1. Na3InP2O8 (C2/m): GGA-PBEsol hole effective mass (harmonic mean over directions) 2.068 m_0, Hill shear modulus 41.24 GPa, polycrystalline Young's modulus (Hill) 104.7 GPa, isotropic Poisson ratio (VRH) 0.269, polycrystalline longitudinal elastic wave velocity v$_{l}$ 5.928 km/s
2. tetragonal ZnCd$_{2}$S$_{2}$Te (I$\bar{4}$m2): AK13 one-third of the trace of the high-frequency dielectric tensor 5.400, polarization-averaged long-wavelength refractive index 2.324
3. MgZn3Zr4Rh4 (I4mm): r²SCAN mean atomic volume 16.7 Å^3/atom
4. trigonal CdNaRbF$_{6}$ (P312): PET-MAD-S 1.6 (machine-learned potential) formation enthalpy -2.08 eV/atom
5. rhombohedral AlIn$_{3}$Sc$_{3}$N$_{7}$ (R3m): MGGAC CBM effective mass 0.56 m_0
6. rhombohedral CdMg$_{3}$Ge$_{8}$ (R$\bar{3}$m): GGA-PBEsol mean atomic volume 21.1 Å^3/atom
7. Mn2OsSi (Pmmm): GGA-PBEsol (remark: doubtful) total magnetic moment per atom 0.50 μB per atom
8. Heusler TiRu2Sn (Fm-3m): GGA-PBEsol electronic density of states near the Fermi level (within about 0.2 eV) 0.131 states/eV per atom, Hill shear modulus 116.8 GPa, polycrystalline Young's modulus (Hill) 299.5 GPa, second-order elastic constant C$_{11}$ 384.9 GPa, second-order elastic constant C$_{12}$ 151.1 GPa, second-order elastic constant C$_{44}$ 116.7 GPa
9. tetragonal Zn$_{4}$VTi (P4/mmm): GGA-PBEsol (remark: without LO-TO splitting) highest Γ-point phonon frequency 270 1/cm
10. orthorhombic Ga$_{4}$PAsSb$_{2}$ (Pmm2): B3PW91 calculated min. direct gap 1.036 eV
11. Pd (Fm-3m), +1.6% uniaxial strain along [111], other dimensions held: HSE electronic density of states near the Fermi level (within about 0.2 eV) 1.508 states/eV per atom, mean Fermi speed 3.721 10⁵ m/s, energy relative to the unstrained structure 2.783 meV atom⁻¹, uniaxial tensile stress (negative in compression) 3.602 GPa
12. tetragonal RhZrHf$_{2}$ (P4/mmm), -0.8% uniaxial strain parallel to [110]: GGA-PBEsol mean atomic volume 19.1 Å^3/atom
13. rhombohedral Pb$_{5}$SSe$_{3}$Te (R3m): LDA (remark: doubtful: the gap is so narrow that the bands may be crossed or inverted) calculated energy gap 0.13 eV
14. rhombohedral Ba$_{4}$N$_{2}$HI (R$\bar{3}$m): GGA-PBEsol B$_{0}$ 38 GPa
15. orthorhombic NiZr$_{3}$O (Cmcm): HSE formation enthalpy -1.35 eV/atom
16. hexagonal SnHfScN (P$\bar{6}$m2): HSE calculated energy gap 0.00 eV
17. tetragonal ScYSbAsO$_{8}$ (I$\bar{4}$m2): GGA-PBEsol mean atomic volume 13.0 Å^3/atom
18. rhombohedral GaInAg$_{2}$O$_{4}$ (R$\bar{3}$m), (1,1) superlattice: r²SCAN hole effective mass (harmonic mean over directions) 0.866 m_0
19. rhombohedral Mo$_{2}$O$_{3}$ (molybdenum sesquioxide) (R$\bar{3}$c), +0.5% uniaxial strain parallel to [11$\bar{2}$0]: HSE calculated energy gap 0.00 eV
20. In4As3Sb (P3m1): GFN1-xTB (tight binding) (remark: without LO-TO splitting) highest Γ-point phonon frequency 233 1/cm
21. Ti3Si4C7 (R3m): optB86b-vdW (remark: doubtful) CBM effective mass 0.78 m_0
22. orthorhombic Zn$_{2}$PdTi (Pmmn): r²SCAN D$_{calc}$ 8.188 g/cm3, mean distance to the closest neighbouring atom 2.647 Å, cell parameter a 4.389 Å, unit cell dimension b 5.910 Å, c 4.458 Å, ⟨d$_{NN}$⟩ (Zn site, 12-fold coordination) 2.743 Å
23. orthorhombic Fe$_{2}$Mn (Cmcm), -1.2% biaxial strain parallel to (100): GGA-PBEsol electronic density of states near the Fermi level (within about 0.2 eV) 1.118 states/eV per atom, energy relative to the unstrained structure 5.744 meV atom⁻¹, mean in-plane stress σ$_{∥}$ (positive = tensile) -8.074 GPa
24. orthorhombic HfSeH$_{2}$ (Pmn2$_{1}$), +1% uniaxial strain parallel to [100]: HSE calculated min. direct gap 0.800 eV, energy relative to the unstrained structure 0.765 meV atom⁻¹, uniaxial tensile stress (negative in compression) 2.211 GPa
25. Cu2CdSiSeTe3 (Cm), -3% uniaxial strain along [100], other dimensions held: HSE calculated energy gap 1.34 eV
26. delafossite AgAlO2 (R-3m), at 1.5 GPa: GGA-PBEsol calculated energy gap 1.55 eV; vs measured: AgAlO2 (R-3m) at ambient pressure: optical gap = 3.6 eV (powder, diffuse reflectance)
27. LaAlTa2O8 (Cmmm): GGA-PBEsol formation enthalpy -3.01 eV/atom
28. tetragonal Zn$_{2}$AuCaGe (I4mm): rMS-RPBEl mean atomic volume 19.6 Å^3/atom
29. V8Se3S (I4mm): r2SCAN+D3(BJ) D$_{calc}$ 6.184 g/cm3, mean distance to the closest neighbouring atom 2.482 Å, cell parameter a 4.397 Å, c 18.80 Å, mean interatomic distance between sulfur and its 5 nearest neighbouring atoms 2.388 Å, mean interatomic distance between selenium and its 5 nearest neighbouring atoms 2.525 Å
30. tetragonal ZnNaKTe$_{2}$ (I$\bar{4}$m2): r²SCAN cell parameter a 4.568 Å, c 15.11 Å, D$_{calc}$ 4.031 g/cm3, mean distance to the closest neighbouring atom 3.046 Å, mean interatomic distance between sodium and its 4 nearest neighbouring atoms 2.848 Å
31. hexagonal Al$_{2}$C (P6$_{3}$/mmc): WC electronic density of states near the Fermi level (within about 0.2 eV) 0.061 states/eV per atom
32. tetragonal CdZnO$_{2}$ (P4/mmm), +2.4% uniaxial strain parallel to [001]: r²SCAN electronic density of states near the Fermi level (within about 0.2 eV) 0.042 states/eV per atom, energy relative to the unstrained structure 2.769 meV atom⁻¹, uniaxial tensile stress (negative in compression) 3.136 GPa